Compound  Space group  System  Functional  Remark  Result  measured
YNbO4  Cmcm, no. 63  -  WC  -  CBM effective mass 0.92 mₑ  -
MnPt3  Pm-3m, no. 221  on the lattice of MnFe3  DFT-LDA  -  minimum optical phonon frequency ω_min at the Γ point (imaginary modes negative) 241.1 cm⁻¹  -
Rb3LiI8  Cm, no. 8  -  DFT (PBEsol)  -  minimum optical phonon frequency ω_min at the Γ point (imaginary modes negative) -108.1 cm⁻¹; orientationally averaged electronic relative permittivity ε_r,∞ 5.991; zero-frequency electronic refractive index (directional average) 2.448  -
MoPt3  Pmmn, no. 59  -0.8% biaxial strain in the (100) plane  r2SCAN meta-GGA  -  density of states N(E) averaged over approximately E_F ± 0.2 eV 0.640 states/eV per atom; strain energy per atom 3.270 meV atom⁻¹; ⟨σ_∥⟩ (tension positive) -4.438 GPa  -
Ca3N2  P6_3/mmc, no. 194  -  DFT (PBEsol)  -  incompressibility 72 GPa  -
orthorhombic CrB  -  -  DFT-LDA  -  density of states N(E) averaged over approximately E_F ± 0.2 eV 0.653 states/eV per atom; average band velocity magnitude at E_F 3.488 10⁵ m/s  -
Sr4Ti3O10  I4/mmm, no. 139  -  r2SCAN meta-GGA  doubtful: two programs disagree under PBEsol  minimum optical phonon frequency ω_min at the Γ point (imaginary modes negative) 37.51 cm⁻¹  -
SrSiN2  Cmce, no. 64  -  DFT (PBEsol)  -  calculated E_g 2.59 eV  SrSiN2 (P21/c): band gap = 4.2 eV (powder, diffuse reflectance)
LaPt2Ga  R-3m, no. 166  -  PET-OMAD-S (machine-learned potential)  -  formation energy from the elements -0.94 eV atom⁻¹  -
MgFe2O3  Immm  -  r²SCAN+rVV10  -  volume 9.5 Å^3/atom  -
AgAcPH  P4/nmm  +3.6% shear strain between [100] and [001]  r²SCAN+SOC  -  calculated smallest direct gap 0.348 eV  -
PdTe5  P2/m, no. 10  +3.6% shear strain between [100] and [010]  HSE06 hybrid DFT  -  density of states N(E) averaged over approximately E_F ± 0.2 eV 0.274 states/eV per atom; strain energy per atom 2.973 meV atom⁻¹; shearing stress (τ) 0.836 GPa  -
PdPt2Sb2  R-3m, no. 166  -1% uniaxial strain along [1-100]  r²SCAN-L  -  density of states N(E) averaged over approximately E_F ± 0.2 eV 0.380 states/eV per atom  -
Ag2Ru5  I4/mmm, no. 139  -  DFT (PBEsol)  -  volume 14.3 Å^3/atom  -
orthorhombic BeSiN2  Pna2_1, no. 33  at 10 GPa  r2SCAN meta-GGA  -  volume 8.0 Å^3/atom  BeSiN2 (Pna21) at ambient pressure: volume = 8.36 Å³/atom (diffraction)
MgTiRhAl  F-43m, no. 216  -  DFT-LDA  -  static dielectric constant 41.2  -
AlB4N5  I-4m2, no. 119  at 5 GPa  r2SCAN meta-GGA  -  ΔV/V -1.428 %  -
HfTaAu  P4/nmm  -  r2SCAN meta-GGA  -  formation energy from the elements -0.36 eV atom⁻¹  -
Al2Te3  I4_1md, no. 109  -  DFT (PBEsol)  -  formation energy from the elements -0.37 eV atom⁻¹  Al2Te3 (phase not stated): formation enthalpy = -78 kcal/mol, or -0.676 eV/atom (298 K, combustion microbomb calorimetry)
CsMg2Cd2P3  P4mm, no. 99  -  HSE06 hybrid DFT  -  calculated E_g 1.91 eV  -
Cu7Ge  Fm-3m, no. 225  -  BEEF-vdW  -  formation energy from the elements 0.01 eV atom⁻¹  -
InGeSb  P6_3mc, no. 186  -  DFT-LDA  doubtful: it includes the strain energy of another functional's geometry  formation energy from the elements 0.09 eV atom⁻¹  -
K4H3F  I4/mmm  at 3 GPa  HSE06+BSE  -  E_B of the lowest-lying direct exciton 0.932 eV; optical gap (lowest bright exciton) 3.891 eV; 589 nm refractive index with excitonic contributions included 1.848  -
BaIn5  P6/mmm, no. 191  -  HSE06 hybrid DFT  without LO-TO splitting  maximum zone-center phonon frequency (no LO-TO splitting) 126 cm⁻¹  -
Mg4TiSiO8  F-43m, no. 216  -  r2SCAN meta-GGA  doubtful  CBM effective mass 3.91 mₑ  -
NbNi2Si3  P-4m2, no. 115  -  SevenNet-l3i5 (machine-learned potential)  -  volume 14.2 Å^3/atom  -
AgBF4  Cmcm, no. 63  -  DD-RSH-CAM  -  calculated smallest direct gap 9.963 eV  -
InAl2PAs2  I-4m2, no. 119  -  DFT (PBEsol)  -  formation energy from the elements -0.37 eV atom⁻¹  -
ZrNb3C4  Pm-3m, no. 221  -  SCAN+rVV10  -  formation energy from the elements -0.75 eV atom⁻¹  -
Sb2SSeTe  P2_1/m, no. 11  -  r²SCAN+D3(BJ)  -  directionally averaged hole effective mass (harmonic mean) 0.161 mₑ  -
CdHgSe2  Cm, no. 8  -  LDA+U  -  volume 27.8 Å^3/atom  -
ZnAlSbTe  R3m, no. 160  +2% uniaxial strain along [1-100], other dimensions held  DFT (PBEsol)  -  strain energy per atom 3.167 meV atom⁻¹; axial stress under uniaxial loading (tensile positive) 1.752 GPa  -